DFT results

According to PBEsol, CsAlSe3 [Cc] (+1.6% biaxial strain in the (001) plane, other dimensions held) (remark: without LO-TO splitting) has a top zone-centre optical mode of 394 1/cm.
At the BEEF-vdW level, SnRh [P6<sub>3</sub>/mmc] (remark: without LO-TO splitting) shows a top zone-centre optical mode of 191 1/cm.
At the r2SCAN level, Al<sub>2</sub>In<sub>3</sub>N<sub>4</sub>As [R3m] (ε<sub>biax</sub> = -1% in the (10-10) plane) (remark: without LO-TO splitting) shows a top zone-centre optical mode of 743 1/cm.
According to PBEsol, Cd<sub>3</sub>Mg<sub>2</sub>Se<sub>5</sub> [R-3m] (sheared by +1.8% between the [1-100] and [11-20] axes) (remark: without LO-TO splitting) has a top zone-centre optical mode of 293 1/cm.
According to HSE06, ε-TiO (ε<sub>biax</sub> = +3% in the (0001) plane) (remark: without LO-TO splitting) has a top zone-centre optical mode of 555 1/cm.
At the HISS level, FeTi<sub>2</sub>H<sub>2</sub> [I4/mmm] (remark: without LO-TO splitting) shows a top zone-centre optical mode of 1368 1/cm.
According to HSE06, AlNiCuMg [F-43m] (remark: without LO-TO splitting) has a top zone-centre optical mode of 319 1/cm.
At the GFN1-xTB (tight binding) level, Ru<sub>7</sub>Ti [Fm-3m] (remark: without LO-TO splitting) shows a top zone-centre optical mode of 249 1/cm.
According to PET-OMat-S (machine-learned potential), AlGa<sub>2</sub>As<sub>3</sub> [P3m1] (ε<sub>biax</sub> = +1.2% in the (0001) plane) (remark: without LO-TO splitting) has a top zone-centre optical mode of 357 1/cm.
According to HSE06, Pt3IrSi2 [P-4m2] (remark: without LO-TO splitting) has a top zone-centre optical mode of 438 1/cm.
According to PET-OMat-S (machine-learned potential), orthorhombic Cu2GeSe3 [Imm2] (+0.5% biaxial strain in the (010) plane) (remark: without LO-TO splitting) has a top zone-centre optical mode of 251 1/cm.
According to PET-MAD-S 1.6 (machine-learned potential), WNbVC<sub>3</sub> [I4mm] (ε_[100] = +1%, uniaxial) (remark: without LO-TO splitting) has a top zone-centre optical mode of 723 1/cm.
At the SOGGA level, In<sub>4</sub>Cu [Pm-3m] (remark: without LO-TO splitting) shows a top zone-centre optical mode of 258 1/cm.
At the r2SCAN level, Au<sub>2</sub>LaSrP<sub>2</sub> [P-3m1] (ε_[11-20] = -2.4%, uniaxial) (remark: without LO-TO splitting) shows a top zone-centre optical mode of 255 1/cm.
According to r2SCAN, CdLi<sub>2</sub>GeS<sub>3</sub>Se [Cm] (remark: without LO-TO splitting) has a top zone-centre optical mode of 384 1/cm.
According to PBEsol, GeSi<sub>3</sub> [P-6m2] (in the unit cell of SnSi<sub>3</sub>) (remark: without LO-TO splitting) has a top zone-centre optical mode of 434 1/cm. Measurements on Si0.75Ge0.25 (diamond-type random alloy, Fd-3m) find a highest zone-centre phonon of 502 cm⁻¹ (film, 300 K, Raman scattering).